Simulation summary

davemaoite (CaSiO3) (Pm-3m) ((110) biaxial strain, ε∥ = +4.5%, ε⊥ = 0) was studied in B1WC, where its computed smallest direct gap equals 5.196 eV, its energy relative to the unstrained cell equals 62.11 meV/atom and its mean in-plane stress, positive in tension equals 22.59 GPa.
Within LDA, NbW2TiSi4 (Pmm2) (remark: doubtful: it includes the strain energy of another functional's geometry) is found to have a formation energy of -0.3 eV/atom.
Within LDA, GaInLu2N4 (Amm2) (remark: doubtful) is found to have a hole mass (harmonic mean over directions) of 1.138 m_e.
Within PBEsol+D3, BiLi2K (R-3m) (remark: doubtful: it includes the strain energy of another functional's geometry) is found to have a formation energy of -0.5 eV/atom.
V5Si (Cmmm) was studied in r2SCAN (remark: without LO-TO splitting), where its highest zone-center phonon equals 396 cm-1.
InAuS2 (R-3m) was studied in rMGGAC, where its computed smallest direct gap equals 2.156 eV.
Within HSE06, Al4InN5 (Imm2) (ε_biax = -3% in the (001) plane) is found to have a computed smallest direct gap of 3.447 eV. In experiments on Al0.8In0.2N (alloy, P63mc), the band gap is 4.44 eV (film, in the basal plane, 300 K, spectroscopic ellipsometry).
Within r²SCAN-L, CuAgCaSi2 (I-4m2) (external pressure of 4.5 GPa) is found to have a density of states within about 0.2 eV of the Fermi level of 0.274 states/eV per atom.